DFT results

β-LiAl (Fd-3m) (+0.75% biaxial strain in the (001) plane) was studied in DFT (PBEsol), where its average volume per atom equals 15.9 A^3/atom.
Within RPBE, MgSiN2 (P3m1) is found to have an average volume per atom of 11.3 A^3/atom.
Within r2SCAN meta-GGA, bismuth oxide bromide (BiOBr) (Pnma) (+0.75% equibiaxial strain in (001)) is found to have an average volume per atom of 22.7 A^3/atom. When unstrained BiOBr (P4/nmm) is measured, the volume is 20.64 Å³/atom (diffraction).
rammelsbergite (nickel diarsenide) (Pnnm) was studied in PET-OMat-S (machine-learned potential), where its average volume per atom equals 16.6 A^3/atom. Measurements on it find a volume of 16.29 Å³/atom (diffraction).